DFT results

* tetragonal HfZrO₄ (I4₁/a): DFT (PBEsol) relative energy vs. the Pmmn polymorph -0.17 meV atom⁻¹
* tetragonal Ba₃RhSbO₇ (I4mm): DFT (PBEsol) E_form -2.09 eV per atom
* PdSi (P213), on the lattice of CoSi: MACE-MPA-0 (machine-learned potential) B_0 551 GPa
* monoclinic TiPt₃Si₄ (Pm), ε_biax = -2.25% in the (001) plane: PET-MAD-S 1.6 (machine-learned potential) volume per atom 14.9 Å³ per atom
* rhombohedral LiZn (R-3m): DFT (PBEsol) volume per atom 14.3 Å³ per atom [experiment: LiZn (Fd-3m): volume = 15.14 Å³/atom (diffraction)]
* Pb2HfZrO6 (Pmm2): DFT (PBEsol) (remark: without LO-TO splitting) ω_max(Γ) 725 cm^-1
* YSc4N5 (R-3m): MACE-MPA-0+D3(BJ) (machine-learned potential) elastic tensor component C44 160.9 GPa
* tetragonal YGaN₂ (P-4m2): DFT (PBEsol) conduction-band effective mass 0.21 m0
* trigonal CdZnSeTe (P3m1): DFT (PBE) volume per atom 29.4 Å³ per atom
* cubic Sc₃InN₄ (P-43m): PET-OMat-S (machine-learned potential) volume per atom 15.0 Å³ per atom
* cubic TaMo (Pm-3m): DFT (r2SCAN) volume per atom 16.7 Å³ per atom
* CoPtNi6 (P4/mmm): SevenNet-l3i5 (machine-learned potential) wavenumber of the lowest-lying optical phonon at the Brillouin zone centre (negative if imaginary) 107.0 cm^-1